Benchmark for Sb5O6(PO4) (P212121)

Volume. Calculations give 15.38 Å³/atom with DFT-r2SCAN. Measurements give 15.06 Å³/atom (diffraction).